DFT results

HfTaC2 [P-4m2], -1% biaxial strain in the (100) plane by GGA-PBE => density of electronic states g(E) within roughly 0.2 eV on either side of the Fermi level 0.326 states/eV per atom, mean magnitude of the group velocity on the Fermi surface 6.044 10⁵ m/s
hexagonal GaI₃O₉ [No. 173] by GGA-PBE => cell length a 9.216 Å, lattice constant c 5.469 Å, theoretical density 4.908 g/cm^3, mean nearest-neighbor separation 1.850 Å; vs experiment: a = 9.092, c = 5.286 Å (290 K, diffraction)
tetragonal HfNbO₄ [No. 141], (100)-plane biaxial strain: -0.75% by GGA-PBE => strain energy Es 2.258 meV/atom, half-trace of the in-plane stress tensor (compression negative) -4.160 GPa
hexagonal zinc sulphide, +1% axial strain in the [0001] direction by GW (G0W0 from PBE) => theoretical VBM–CBM gap 3.15 eV; vs experiment: unstrained ZnS (2H, P63mc): band gap 3.91 eV (2 K, gap at Gamma)